Computed values

crystal, symmetry, case, theory, remark, result, measured
MgZn, Pm-3m, at 2.5 GPa, DFT-PBEsol, without LO-TO splitting, highest optical phonon frequency at Γ 231 cm^-1, -
SnGe4Te5, R3m, -, revPBE, -, mean atomic volume 30.9 Å3/atom, -
hexagonal CdTe, -, -, Stillinger-Weber (force field), without LO-TO splitting, highest optical phonon frequency at Γ 204 cm^-1, CdTe (F-43m): highest zone-centre phonon = 141 cm⁻¹ (Raman scattering)
SiO2, I4_1/amd, -, PBE+D3(BJ), doubtful: it includes the strain energy of another functional's geometry, structural energy difference relative to the P3221 form 159.8 meV per atom, -